Computed values

[HSE06] manganese aluminum germanide [Pmmn], ↑↓↑↓ spin order: average DOS within approximately ±0.4 eV of the Fermi level = 0.329 states/eV per atom, maximum site-projected spin moment = 3.397 μB [experimental value: MnAlGe (P4/nmm): ordered moment 1.4 μB (powder, for Mn, neutron diffraction)]